First-principles data

1. Fe3Ni [R-3m, No. 166], (0001)-oriented surface, 4.8 Å thin film: r²SCAN+rVV10 net magnetization 2.38 μB/atom
2. MnCoZn2 [Pmmm, No. 47]: BEEF-vdW net magnetization 1.06 μB/atom
3. MnRh5Cu2 [I4/mmm, No. 139], (100)-oriented surface, 5.6 Å thin film: DFT (PBEsol) net magnetization 0.34 μB/atom
4. LiFeTi2O6 [R3]: DFT (PBEsol) (remark: not the ground state) net magnetization 0.50 μB/atom
5. FeF2, (001) film, roughly 10 Å in thickness, outermost F sites occupied by Br: DFT-LDA net magnetization 1.33 μB/atom
6. TiVO4 [I41md]: r2SCAN meta-GGA net magnetization 0.17 μB/atom
7. Na3ErCl6 [P21/c, No. 14], (010)-oriented surface, 3.6 Å thin film: HSE06 hybrid DFT net magnetization 0.30 μB/atom
8. FeTeO3F [P21/c, No. 14], (001)-oriented surface, 18.5 Å thin film: HSE06 hybrid DFT (remark: not the ground state) net magnetization 0.83 μB/atom
9. LuVO3 perovskite, (100)-oriented surface, 8.3 Å thin film: HSEsol net magnetization 0.40 μB/atom
10. L10 NiFe [P4/mmm, No. 123]: HSE06 hybrid DFT net magnetization 1.81 μB/atom; vs measured: Fe0.5Ni0.5 (alloy, Fm-3m): saturation moment per atom 1.69 μB (experimental value quoted from Swartzendruber et al.)
11. Ag2CrBr6 [R-3, No. 148], sheet, layer number N = 1: HSEsol net magnetization 0.22 μB/atom
12. LaIrCoO6 [P312], (11-20) surface, 7.6 Å film: r2SCAN meta-GGA (remark: doubtful: the run may have ended in a false, metastable or unconverged electronic or spin state) net magnetization 0.33 μB/atom
13. Fe3Ge2 [R-3m, No. 166], (10-11)-oriented surface, 4.2 Å thin film: DFT (PBEsol) net magnetization 1.04 μB/atom
14. PtPd4Bi, (010) film, about 8 Å thick (on the ordered crystal's own axes), with Ni for the outermost Pd: HSE12 net magnetization 0.37 μB/atom
15. DyH2 [Fm-3m, No. 225]: DFT-LDA net magnetization 1.56 μB/atom
16. EuCd2Sb2 [P-3m1, No. 164]: DFT-LDA net magnetization 1.39 μB/atom; vs measured: saturation moment per atom 1.39 μB (trigonal layered, CaAl2Si2 type, single crystal, 1.8 K, SQUID magnetization)